DFT results

With GFN1-xTB (tight binding), we obtain for GaAl2As3 in P3m1 ((0001) in-plane biaxial strain of +1%) a strain energy per atom of 1.707 meV per atom and a mean in-plane stress (negative in compression) of 1.216 GPa.

With HSE06@PBE, we obtain for tetragonal AgGaS2 a calculated bandgap of 2.17 eV. Measurements on it find a band gap of 2.64 eV (300 K, direct, absorption).

With GGA-PBE, we obtain for Al2AsSb in R3m (-1.5% biaxial strain in the (0001) plane) a lowest q = 0 optical phonon frequency ν_opt (minus sign if imaginary) of 59.01 cm⁻¹.

Calculations on FePS3 in C2/m with rVV10 yield an a-axis lattice constant of 5.950 angstrom, a cell length b of 10.35 angstrom, a c-axis length of 6.689 angstrom, a volumetric mass density of 3.094 g/cc, an average nearest-neighbour interatomic distance of 2.149 angstrom and an interaxial angle β in the conventional cell of 107.5 deg. In the lab, it shows a = 5.947, b = 10.3, c = 6.722 Å (monoclinic C2/m layered, diffraction, on the paper's own axes) and a density of 3.1 g/cm³ (X-ray density, X-ray diffraction).

Calculations on LiCaP in P-62m (+2% biaxial strain in (0001), no Poisson relaxation) with PET-OMAD-S+D3(BJ) (machine-learned potential) yield a strain energy per atom of 5.325 meV per atom and a mean in-plane stress (negative in compression) of 2.302 GPa.

Calculations on ordered In0.25Ga0.75Sb in P3m1 ((0001) in-plane biaxial strain of +3%) with GGA-PBEsol yield a volume of 31.5 A^3/atom.

Calculations on Pd6GeSi2 in P-6 (at 9 GPa) with GGA-PBE yield a DOS within ~0.2 eV of E_F of 0.220 states/eV per atom.

With HSE06@PBE, we obtain for hexagonal Ge2Sb2Te5 in P-3m1 (uniaxial strain ε = -2% along [11-20]) a calculated min. direct gap of 0.375 eV. In the lab, unstrained Ge2Sb2Te5 (hexagonal, P-3m1) shows an optical gap of 0.5 eV.

Calculations on CdSnO3 in R32 (+3% biaxial strain in the (0001) plane) with GGA-PBE yield a strain energy per atom of 19.38 meV per atom and a mean in-plane stress (negative in compression) of 7.713 GPa.

Calculations on calcite-type CdCO3 ((10-10) in-plane biaxial strain of -2.4%) with GGA-PBE yield a static dielectric constant ε_0 of 10.5.

Calculations on CrB-type HfAl (20 GPa) with r²SCAN yield a longest Hf–X distance (X = first-shell neighbor) of 3.147 angstrom and a relative volume change of -11.74 %.

Calculations on ordered Mg0.5Zn0.5Te in P3m1 with r²SCAN (remark: doubtful: it includes the strain energy of another functional's geometry) yield a formation enthalpy of -0.80 eV/atom.